| Formula | Symmetry | System | measured | Theory | Remark | Result |
|---|---|---|---|---|---|---|
| Sn2GeS6 | R-3 | at 4 GPa | - | r2SCAN+rVV10 | - | a-axis lattice constant 6.127 Å; unit cell dimension c 16.57 Å; volumetric mass density 4.645 g cm⁻³; nearest-neighbor distance averaged over all atoms 2.437 Å; shortest bond length from Ge to its first coordination sphere 2.407 Å; maximum first-shell bond length around germanium 2.407 Å |
| SrCaCu4O4 | I-4m2 | +6.75% [100]/[001] shear strain | - | r2SCAN meta-GGA | - | directionally averaged hole effective mass (harmonic mean) 0.849 m₀; E_strained − E_unstrained 5.345 meV atom⁻¹; shear stress 1.875 GPa |
| Ni2AgCu3Al2 | R3m | - | - | EAM (force field) | without LO-TO splitting | highest phonon wavenumber at q = 0 (without LO–TO splitting) 278 cm-1 |
| La2Te2HF | P-6m2 | - | - | GGA-PBEsol | - | total (electronic + ionic) dielectric constant 16.6 |
| KTcBr6 | R-3 | - | - | GGA-PBEsol | - | mean atomic volume 30.6 Å^3/atom |
| r-boron nitride | - | at 4.5 GPa | BN (3-layer polytype, R3m) at ambient pressure: optical gap = 5.95 eV (8 K, micro-photoluminescence) | HSE06 hybrid DFT | - | theoretical Eg 5.19 eV |
| KPF6 (potassium hexafluorophosphate) | R-3 | +1.8% [0001]/[11-20] shear strain | - | GLLB-SC | - | CBM effective mass 0.77 m₀ |
| orthorhombic perovskite strontium molybdenum trioxide | Imma | (001) in-plane biaxial strain of -1.6% | - | r2SCAN meta-GGA | - | average DOS within approximately ±0.4 eV of the Fermi level 0.378 states/eV per atom; E_strained − E_unstrained 5.970 meV atom⁻¹; mean in-plane stress σ∥ (positive = tensile) -4.862 GPa |
| Zn3S2Se | P6_3mc | at 2 GPa | - | MACE-MPA-0 (machine-learned potential) | - | mean atomic volume 20.8 Å^3/atom |
| ScHf2NbC4 | P2/m | - | - | PET-OMAD-S (machine-learned potential) | - | compression modulus 229 GPa |
| CuCd2GaS4 | Pmn2_1 | at the lattice parameters of CuCd2GaSe4 | - | r2SCAN meta-GGA | - | threshold energy for strong absorption (10 per micrometer) 2.331 eV; optical reflectance for 589 nm light 22.23 %; real part of the complex refractive index at 589 nm 2.747; real part of the complex refractive index at 193 nm 2.198; extinction coefficient at 193 nm 1.402 |
| La3Al2In4 | C2/m | - | - | HSEsol | - | average DOS within approximately ±0.2 eV of the Fermi level 0.325 states/eV per atom |
| Sn2AlTaO6 | R-3 | at the lattice parameters of Ge2AlTaO6 | - | rev-vdW-DF2 | - | directionally averaged hole effective mass (harmonic mean) 0.402 m₀ |
| Pb2OF2 | P4_2/nmc | - | - | GGA-PBEsol | doubtful | directionally averaged hole effective mass (harmonic mean) 2.973 m₀ |
| Na2N2F | C2/m | - | - | AM05 | - | mean atomic volume 13.0 Å^3/atom |
| TaAs2 | C2/m | +0.75% shear strain between [010] and [001] | - | WC | - | E_strained − E_unstrained 0.326 meV atom⁻¹; shear stress 0.794 GPa |
| KBaAs | P-62m | - | - | GGA-PBEsol | - | a-axis lattice constant 8.466 Å; unit cell dimension c 4.907 Å; volumetric mass density 4.111 g cm⁻³; nearest-neighbor distance averaged over all atoms 3.306 Å |
| MgPb3S3Se | R3m | (0001) in-plane biaxial strain of +1.5% | - | TASK | - | threshold energy for strong absorption (10 per micrometer) 3.087 eV; optical reflectance for 589 nm light 28.61 %; real part of the complex refractive index at 589 nm 3.300; extinction coefficient at 589 nm 0.036; real part of the complex refractive index at 193 nm 1.143; extinction coefficient at 193 nm 1.821 |
| Mn5B2 | C2/c | at the lattice parameters of Mn5C2 | - | HSE06 hybrid DFT | - | theoretical Eg 0.00 eV |
| Cd7STe6 | R3m | +0.5% biaxial strain in the (0001) plane | - | PET-OMAD-S (machine-learned potential) | - | mean atomic volume 33.0 Å^3/atom |
| Pb2Zr3O8 | C2/m | - | - | mBJ | - | theoretical Eg 3.94 eV |
| GeSi7 | Cm | +0.8% biaxial strain in the (010) plane | - | r2SCAN meta-GGA | - | directionally averaged hole effective mass (harmonic mean) 0.211 m₀; E_strained − E_unstrained 1.706 meV atom⁻¹; mean in-plane stress σ∥ (positive = tensile) 1.696 GPa |
| In2BiTe | R-3m | - | - | MACE-MPA-0 (machine-learned potential) | - | mean atomic volume 31.0 Å^3/atom |
| Ag2CaGe | Fm-3m | - | - | OFR2 | - | formation enthalpy -0.17 eV atom⁻¹ |